Calculated properties

BaZnF₄ (barium zinc fluoride) (R-3m) | SevenNet-0 (machine-learned potential) | volume per atom 15.7 Å³ per atom; vs expt.: BaZnF4 (Cmc21): volume = 14.85 Å³/atom (295 K, diffraction)
SnGeTe₂ (P4/mmm), (100) plane strained biaxially by -1% | PBEsol | calculated band gap Eg 0.00 eV
Au₂CoSn (P-6m2) | PET-OMat-S (machine-learned potential) (remark: not the ground state; doubtful: it relaxed to a cell whose proportions differ from the given one's by over 8%) | enthalpy of formation 0.25 eV per atom
CoPd2Fe (Cm) | PBE | magnetic moment 1.37 μ_B/atom